Calculated properties

1. NbAlN2 (niobium aluminum nitride) (P-3m1, #164), -1.2% (0001) biaxial strain: LDA (remark: doubtful) average v_F 4.572 10⁵ m/s
2. SrZn2N2 (strontium zinc nitride) (P-3m1, #164): HSE06+D3(BJ) computed minimum direct energy gap 1.506 eV; vs measured: band gap = 1.6 eV (powder)
3. V3PdZn8 (P4/mmm): MACE-MPA-0 (machine-learned potential) (remark: not the ground state) shear modulus (VRH average) 55.87 GPa, VRH-averaged elastic modulus E 145.4 GPa, elastic stiffness coefficient c11 163.3 GPa, elastic stiffness coefficient c12 104.5 GPa, elastic stiffness coefficient c13 100.7 GPa, elastic stiffness coefficient c33 161.8 GPa
4. B1 GaN: GFN1-xTB (tight binding) K_0 112 GPa; vs measured: bulk modulus = 208 GPa (rock salt, high-pressure phase, bulk sample, high-pressure X-ray diffraction)
5. Pb2HfSnO6 (lead hafnium tin oxide) (Pmm2, #25), (001)-plane biaxial strain: +3.6%, cell clamped out of plane: PBEsol strain energy E_s 34.61 meV atom⁻¹, mean in-plane normal stress in the tension-positive convention 10.45 GPa
6. FeCoNi2 intermetallic (Pmm2, #25), uniaxially strained by +1% along [001]: MEAM (force field) strain energy E_s 0.617 meV atom⁻¹, uniaxial stress (+ tensile, − compressive) 1.732 GPa
7. TlFeO3 (R-3c), spins ferromagnetic: PBE net spin moment 0.62 μB per atom
8. Sc2InAl2N5 (scandium indium aluminum nitride) (R3m, #160), ordered, space group R3m, 12% unlike pairs: r2SCAN harmonic average of the effective mass of holes over crystal directions 0.818 mₑ
9. Fe2Co4InAl (R-3m), +2.4% biaxial strain in the (0001) plane: SevenNet-l3i5 (machine-learned potential) volume per atom 12.9 Å^3/atom
10. BiPb2NbO6 (bismuth lead niobium oxide) (P4/mmm, #123): SCAN DOS within ~0.2 eV of E_F 0.194 states/eV per atom
11. CoPt intermetallic (Pm-3m, #221): PBEsol DOS within ~0.2 eV of E_F 1.659 states/eV per atom, highest spin moment of any atom 1.989 μ_B; vs measured: CoPt (P4/mmm): ordered moment = 1.7 μB (powder, for Co, neutron diffraction)
12. Ti4C3N (Pm-3m, #221): PET-MAD-S 1.6 (machine-learned potential) (remark: without LO-TO splitting) highest optical phonon frequency at Γ 594 cm-1